MoSiAs (P4/nmm)
functional: PET-OMAD-S (machine-learned potential)
remark: without LO-TO splitting
top optical phonon: 445 cm-1

WGeSi (I4mm)
functional: PBEsol
remark: without LO-TO splitting
top optical phonon: 370 cm-1

rocksalt scandium mononitride (Fm-3m), under 1.5 GPa pressure
functional: PBEsol
remark: without LO-TO splitting
top optical phonon: 311 cm-1
experiment: ScN (Fm-3m): highest zone-centre phonon = 340.7 cm⁻¹ (film, spectroscopic ellipsometry)

ω-titanium, under 8 GPa pressure
functional: r2SCAN
remark: without LO-TO splitting
top optical phonon: 250 cm-1

γ-titanium aluminide, under 5 GPa pressure
functional: MACE-MPA-0 (machine-learned potential)
remark: without LO-TO splitting
top optical phonon: 301 cm-1

alpha-germanium monotelluride
functional: PBEsol
remark: without LO-TO splitting
top optical phonon: 115 cm-1
experiment: highest zone-centre phonon = 123 cm⁻¹ (rhombohedral, A1 mode, Raman)

SiTiC (Cmmm)
functional: PET-MAD-S 1.6 (machine-learned potential)
remark: without LO-TO splitting
top optical phonon: 753 cm-1

wurtzite lithium iodide, sheared by +3% between the [11-20] and [0001] axes
functional: PBEsol
remark: without LO-TO splitting
top optical phonon: 309 cm-1
experiment: LiI (Fm-3m): highest zone-centre phonon = 144 cm⁻¹ (film, far-infrared transmission)

rocksalt strontium sulphide (Fm-3m)
functional: PBEsol
remark: without LO-TO splitting
top optical phonon: 185 cm-1
experiment: zone-centre TO phonon = 185 cm⁻¹

ordered Ge0.25Si0.75 (P-4m2), sheared by +4.5% between the [110] and [001] axes
functional: PBEsol
remark: without LO-TO splitting
top optical phonon: 486 cm-1
experiment: Ge0.25Si0.75 (diamond-type random alloy, Fd-3m): highest zone-centre phonon = 502 cm⁻¹ (film, 300 K, Raman scattering)

L12 NbIr3
functional: revPBE
remark: without LO-TO splitting
top optical phonon: 162 cm-1

Mo2CAl (P-6m2)
functional: r2SCAN
remark: without LO-TO splitting
top optical phonon: 646 cm-1

AgSn (I41/amd)
functional: PBEsol
remark: without LO-TO splitting
top optical phonon: 132 cm-1

TaSiN2 (P3m1)
functional: MACE-MPA-0 (machine-learned potential)
remark: without LO-TO splitting
top optical phonon: 867 cm-1

beryllium (P63/mmc), under 2.5 GPa pressure
functional: MACE-MPA-0 (machine-learned potential)
remark: without LO-TO splitting
top optical phonon: 706 cm-1

rock-salt BaS (Fm-3m)
functional: PBEsol
remark: without LO-TO splitting
top optical phonon: 145 cm-1
experiment: highest zone-centre phonon = 150 cm⁻¹ (infrared reflection TO mode)